First-principles data

Formula  Space group  Case  Functional  Remark  Result  experiment
Cd3Mg2SeTe4  I-4m2, #119  -  PET-OMat-S+D3(BJ) (machine-learned potential)  -  bulk modulus B 41 GPa  -
AlAs4B3  Cm, #8  -  PET-OMat-S (machine-learned potential)  -  E_form 0.04 eV/atom  -
Ge3PbSi3Sn  Pm, #6  under biaxial strain of -1% in the (001) plane  GGA-PBEsol  -  near-Fermi-level density of states (DOS, window half-width ≈ 0.2 eV) 0.089 states/eV per atom; E_strained − E_unstrained 1.971 meV/atom; mean in-plane stress (negative in compression) -1.241 GPa  -
rhombohedral graphite (C)  R-3m  -1.2% biaxial strain in the (0001) plane  r2SCAN+rVV10  -  E_strained − E_unstrained 10.65 meV/atom; mean in-plane stress (negative in compression) -16.46 GPa  -
NbTa6  R-3, #148  -  r2SCAN+SOC  -  cell volume per atom 18.0 Å3/atom  -
NiRh3Zr8  P422, #89  -  r²SCAN  -  density ρ 7.817 g/cm3; average distance from each atom to its closest neighbor 2.766 Å; unit-cell parameter a 6.491 Å; cell parameter along the c axis 5.532 Å; mean Rh–neighbor distance (10 nearest neighbors) 2.791 Å; mean Ni–neighbor distance (10 nearest neighbors) 2.767 Å  -
B2Lu2O4SSe  Cm, #8  -  DFT-LDA  doubtful  direction-averaged hole mass mh (harmonic mean) 0.673 mₑ  -
Ti2CuAl5  P4/mmm  -  PET-OMAD-S (machine-learned potential)  -  elastic modulus C44 75.16 GPa; Poisson's ratio from the Hill-averaged bulk and shear moduli 0.236; vL (polycrystal) 6.907 km s⁻¹; polycrystalline transverse sound velocity 4.060 km s⁻¹; Debye temperature (elastic) 539.5 K  -
As3Sr  C2/m, #12  -  r²SCAN  -  near-Fermi-level density of states (DOS, window half-width ≈ 0.2 eV) 0.056 states/eV per atom  -
RhTi4Zr  P4/mmm, #123  -  r²SCAN  -  E_form -0.29 eV/atom  -
Pd3Au  I4/mmm  -1.5% biaxial strain in the (100) plane  PET-OMat-S (machine-learned potential)  without LO-TO splitting  highest optical phonon frequency at Γ 196 1/cm  -
As2BrClSr4  P2/m, #10  -  GGA-PBEsol  -  bulk modulus B 31 GPa  -
CNVW  Pmn21, #31  -  GGA-PBEsol  doubtful  electron-phonon resistivity at 300 K 18.0 micro-ohm cm  -
AuRbSe  Cmcm, #63  -  r²SCAN  -  cell volume per atom 32.9 Å3/atom  volume = 31.76 Å³/atom (diffraction)
CdI2-type I2V  P-3m1, #164  -3% strain applied along the [1-100] axis  HSE06+D3  -  lowest optical phonon frequency at Γ (imaginary shown as negative) 87.47 1/cm  -
BeCd2Se3  P3m1  -  r²SCAN  doubtful: two programs disagree under PBEsol  lattice contribution to the c-axis thermal conductivity at 300 K 1.898 W m-1 K-1  -
Ga2Te3  Imm2, #44  -  PET-OMAD-S (machine-learned potential)  -  cell volume per atom 30.4 Å3/atom  -
V6CN5  Amm2  on the lattice of Ta6CN5  HSE  -  near-Fermi-level density of states (DOS, window half-width ≈ 0.4 eV) 0.182 states/eV per atom  -
B3N2P  I-4m2, #119  external pressure of 10 GPa  DD-RSH-CAM  -  calculated electronic band gap 2.25 eV  -
Cd3SeTe3Zn  Cm, #8  -  GGA-PBEsol  -  polycrystalline transverse sound velocity 1.675 km s⁻¹; Debye temperature (elastic) 178.3 K  -
CoIn2Ir3Zr2  C222, #21  under biaxial strain of +1% in the (010) plane  PBEsol+DMFT  -  calculated electronic band gap 0.00 eV  -
Al2CuTi  P4mm, #99  -  OFR2  -  E_form -0.20 eV/atom  -
Co2Cu2NiPt  P4/mmm, #123  under biaxial strain of +1% in the (001) plane  WC  -  total magnetic moment per atom 0.67 μB/atom  -
In2S3  R-3c, #167  -  r²SCAN  -  E_form -0.77 eV/atom  In2S3 (SOL-A): formation enthalpy = -85 kcal/mol (298 K)